DFT results

We ran DFT-PBEsol on a (110) film of NbRh2Al3 (about 8 Å thick (on the ordered crystal's own axes), with Ti for the outermost Al) and found that its work function is 4.6 eV.
We ran HSE12 on Co2Pt2NiAl5 (Amm2) and found that its density of states within about 0.4 eV of the Fermi level is 0.193 states/eV per atom, its spin polarisation near the Fermi level is 6.24 % and its largest spin moment on one atom is 1.533 μB.
When L21 YAg2In is calculated with DFT-PBEsol, the lattice constant a is 6.872 Å, the density is 8.585 g/cm³, the mean distance to the nearest neighbour is 2.976 Å and the mean distance from Y to its 8 nearest neighbours is 2.976 Å. When it is measured, a = 6.914 Å (diffraction).
We ran MS1 on a Na dopant on a Sr site in BaSr2Pd (No. 63) (1 in 12) and found that its density of states within about 0.4 eV of the Fermi level is 0.671 states/eV per atom.
We ran DFT-PBEsol on the (11-20) surface of InAl4AsSb4 (R3m) (8.7 Å film) and found that its calculated band gap is 0.7 eV.
We ran B1WC on Li substituting for Mo in 2H-MoSe2 (P63/mmc) (1 in 8) (remark: doubtful: the moment doesn't fit the electron count, so bands are partly filled on this k-mesh) and found that its net spin moment of the cell is 2.5 μB and its largest spin moment on one atom is 0.424 μB.
When a neutral O vacancy in Ba2ScBiO6 (R-3) (30-atom cell) is calculated with DFT-PBEsol, the mean outward shift of the defect site's first shell of neighbours is -0.027 Å and the largest shift of a host atom is 0.460 Å.
When a sheet of ZrSn2S5Se (No. 8) (2 layers) is calculated with HSE06+D3, the mean distance to the nearest neighbour is 2.557 Å, the height between the outermost atoms is 9.306 Å and the mean spacing of the layers is 6.200 Å.
We ran r2SCAN+rVV10 on Co2Fe (No. 140) and found that its magnetic moment is 2.0 μB/atom.
When Gd3GaO (No. 221) is calculated with DFT-r2SCAN, the volume is 22 Å³/atom.
We ran SCAN on ScFeAl5 (No. 123) and found that its density of states within about 0.4 eV of the Fermi level is 0.418 states/eV per atom.
When the La2NiGaSi2(100) surface (No. 44) (4.1 Å film) is calculated with DFT-r2SCAN, the surface energy is 1.3 J/m2.
We ran DFT-r2SCAN on a Cu dopant on a Ni site (5-fold site) in YNi3Si3 (No. 139) (1 in 12) and found that its lattice constant a is 3.938 Å, its lattice constant c is 24.65 Å, its mean distance from the doped site to its 5 nearest neighbours is 2.371 Å and its change in volume per atom is 0.616 %.
When a neutral O interstitial in MnNi14As (No. 123) (32-atom cell) is calculated with r2SCAN+rVV10, the density of states within about 0.4 eV of the Fermi level is 1.003 states/eV per atom, the spin polarisation near the Fermi level is -62.40 %, the net spin moment of the cell is 25.37 μB and the largest spin moment on one atom is 3.670 μB.
We ran DFT-HSE06 on CrPd3Cu3 (P63/m) (remark: not the ground state) and found that its calculated band gap is 0.0 eV.
When Sc4FeRuPd2 (No. 123) is calculated with TM (remark: doubtful: it includes the strain energy of another functional's geometry), the energy of mixing from Sc2RuPd and Sc2FePd in the P4/mmm structure is 7.028 meV/atom.
We ran DFT-r2SCAN on the ScPtNiSn(110) surface (No. 216) (9.0 Å film) and found that its mean distance to the nearest neighbour is 2.603 Å, its distance between the film's outermost nuclei is 7.137 Å and its shortest distance between two atoms is 2.470 Å.
When AgInTeSe (Pc) is calculated with PET-OMat-S (machine-learned potential), the formation energy is -0.4 eV/atom.
We ran DFT-PBEsol on GaB2P2Sb (No. 156) and found that its shear modulus (Hill average) is 81.17 GPa, its Young's modulus (Hill average) is 195.0 GPa, its elastic constant C11 is 218.1 GPa, its elastic constant C12 is 54.03 GPa, its elastic constant C13 is 43.68 GPa and its elastic constant C33 is 262.0 GPa.
When a (110) film of La3CuO6 (about 10 Å thick (on the ordered crystal's own axes), with Se for the outermost O) is calculated with DFT-PBEsol, the ionization potential is 5.6 eV.
When Hf3PtS8 (No. 12) is calculated with HSE06+D3(BJ), the calculated widest gap near the Fermi level is 1.883 eV and the calculated gap between filled and empty levels is 1.883 eV.
We ran DFT-r2SCAN on a (101) film of BaMgAu (about 12 Å thick (on the ordered crystal's own axes), with Si for the outermost Au) and found that its density of states within about 0.2 eV of the Fermi level is 0.642 states/eV per atom.
We ran MS0 on the (110) surface of BeZnS2 (I-42d) (3.6 Å film) and found that its calculated band gap is 4.4 eV.
When Na substituting for Ag in φ-AgIn2 (I4/mcm) (12.5% Na) is calculated with TM, the density of states within about 0.4 eV of the Fermi level is 0.390 states/eV per atom.